## IrAgCd4Al2 in R3m
PBEsol results
lattice constant a: 4.369 Å
c lattice constant: 28.09 Å
ρ_calc: 8.622 g/cm^3
mean nearest-neighbour distance: 2.696 Å

## KMnPtF5 in No. 74
PBE+U results
lattice constant a: 6.463 Å
b-axis lattice constant: 7.596 Å
c lattice constant: 10.79 Å

## Rb3FeF6 in No. 139
PBEsol results
lattice constant a: 6.432 Å
c lattice constant: 9.409 Å
ρ_calc: 3.637 g/cm^3
mean nearest-neighbour distance: 2.167 Å

## PbGeO3 (lead metagermanate) in No. 161
PBE results
lattice constant a: 5.511 Å
c lattice constant: 13.49 Å
ρ_calc: 9.207 g/cm^3
mean nearest-neighbour distance: 2.095 Å
measured: PbGeO3 (phase not stated): density 6.54 g/cm³ (single crystal)

## HfSn3O8 in No. 47, under biaxial strain of +1.5% in the (010) plane
PBEsol results
lattice constant a: 3.253 Å
b-axis lattice constant: 6.721 Å
c lattice constant: 6.892 Å
ρ_calc: 7.303 g/cm^3
mean nearest-neighbour distance: 2.081 Å
minimum distance from Sn to its nearest neighbors: 2.063 Å

## Mo4S5SeTe2 in Cm
rev-vdW-DF2 results
lattice constant a: 26.75 Å
b-axis lattice constant: 3.278 Å
c lattice constant: 5.644 Å
ρ_calc: 6.009 g/cm^3
mean nearest-neighbour distance: 2.473 Å
β (conventional cell): 101.3 deg

## TmHo2Fe3Al8 in Immm
PBE results
lattice constant a: 4.290 Å
b-axis lattice constant: 9.432 Å
c lattice constant: 12.15 Å

## CsCrP2Te7 in No. 5, under uniaxial strain of -2% in the [100] direction
PBE results
lattice constant a: 10.00 Å
b-axis lattice constant: 11.26 Å
c lattice constant: 7.832 Å
ρ_calc: 4.306 g/cm^3
mean nearest-neighbour distance: 2.660 Å
minimum distance from Cr to its nearest neighbors: 2.672 Å

## BiSc2InN4 in No. 123
PBEsol results
lattice constant a: 4.676 Å
c lattice constant: 4.722 Å
ρ_calc: 7.555 g/cm^3
mean nearest-neighbour distance: 2.338 Å
minimum distance from Sc to its nearest neighbors: 2.338 Å
longest Sc bond length in the first coordination shell: 2.361 Å

## PtNiTe2 in P-3m1
PBE results
lattice constant a: 4.163 Å
c lattice constant: 5.421 Å
ρ_calc: 10.39 g/cm^3
mean nearest-neighbour distance: 2.713 Å
minimum distance from Te to its nearest neighbors: 2.716 Å
longest Te bond length in the first coordination shell: 2.804 Å

## ReSSe in No. 187
r2SCAN+D3(BJ) results
lattice constant a: 3.291 Å
c lattice constant: 12.24 Å
ρ_calc: 8.597 g/cm^3
mean nearest-neighbour distance: 2.447 Å

## B1 sodium chloride
PBEsol results
lattice constant a: 5.595 Å
ρ_calc: 2.217 g/cm^3
mean nearest-neighbour distance: 2.797 Å
measured: a = 5.64 Å (298 K), density 2.17 g/cm³ (halite, from specific gravity)